formula, symmetry, system, method, remark, result, lab value
monoclinic CrPS4, "C2/m, no. 12", -, LDA, -, max. atomic spin moment ms 2.597 μB, "ordered moment = 2.8 μB (for Cr, 3 K, neutron powder diffraction)"
monoclinic MnPS3, "C2/m, no. 12", -, rev-vdW-DF2, -, max. atomic spin moment ms 4.156 μB, "ordered moment = 4.43 μB (monoclinic layered, antiferromagnetic, for Mn, neutron powder diffraction)"
cubic CdTe, -, "Cd-site vanadium, substitution level 1/16", HSE06, -, max. atomic spin moment ms 2.128 μB, -
Li2CuW2O8, P-1, -, PW91, -, max. atomic spin moment ms 0.578 μB, "ordered moment = 0.65 μB (for Cu, at 1.5 K, by neutron diffraction, on a polycrystal)"
TaSbO5, C2/m, "neutral Ta vacancy, 28-atom cell", r2SCAN, -, max. atomic spin moment ms 0.897 μB, -
rhombohedral MnBi2Se2Te2, "R-3m, no. 166", "2D sheet, 1-layer", PBE+D3(BJ), -, max. atomic spin moment ms 4.149 μB, -
cubic TiNbCo4, "F-43m, no. 216", -, PBEsol, doubtful, max. atomic spin moment ms 0.334 μB, -
rhombohedral InScZnO4, "R3m, no. 160", "neutral point defect v_Zn, 28-site supercell", r2SCAN, -, max. atomic spin moment ms 0.522 μB, -
Gd2BiO2, I4/mmm, "(101) surface, 11.2 Å film", PBEsol, -, max. atomic spin moment ms 6.763 μB, -
cubic MoCoSi, "F-43m, no. 216", -, PBE, -, max. atomic spin moment ms 0.350 μB, -
triclinic Li2CuMoWO8, "P1, no. 1", -, PBE0, -, max. atomic spin moment ms 0.760 μB, -
CoF2, P42/mnm, "(100) surface, 4.6 Å film", PBE+U, -, max. atomic spin moment ms 2.736 μB, -
orthorhombic CoMg3ZnO5, "Imm2, no. 44", -, PBE, -, max. atomic spin moment ms 2.554 μB; mixing energy relative to CoZn4O5 and CoMg4O5 in the Immm structure -5.277 meV per atom, -
TiCrCl6, -, 2D sheet, PBEsol, -, max. atomic spin moment ms 2.796 μB, -
tetragonal VCr2O6, "P42/mnm, no. 136", -, PBEsol, -, max. atomic spin moment ms 2.211 μB, -
orthorhombic H2CrO2, "Cmc21, no. 36", -, vdW-DF-cx, not the ground state, max. atomic spin moment ms 3.630 μB, -
orthorhombic VTaO4(100) slab, "Cmmm, no. 65", thickness t = 9.8 Å, PBEsol, doubtful, max. atomic spin moment ms 2.095 μB, -
MnFeGa2F10, C2/m, -, PBE, -, max. atomic spin moment ms 4.066 μB, -
rhombohedral CrBr3, -, "2D sheet, 1-layer", LDA, -, max. atomic spin moment ms 2.986 μB, -
L10 FePt(110) slab, "P4/mmm, no. 123", thickness t = 5.7 Å, PBEsol, -, max. atomic spin moment ms 3.114 μB, -
La2YScO6, Amm2, "neutral Sc interstitial, 30-atom cell", PBEsol, -, max. atomic spin moment ms 0.383 μB, -
α-NaFeO2(11-20) slab, "R-3m, no. 166", thickness t = 4.6 Å, r2SCAN, not the ground state, max. atomic spin moment ms 3.393 μB, -
rhombohedral Li6SbAs, "R-3m, no. 166", "neutral point defect v_As, 32-site supercell", r2SCAN, -, max. atomic spin moment ms 0.021 μB, -
kieserite-type H2FeSO5, -, -, AM05, not the ground state, max. atomic spin moment ms 3.569 μB, -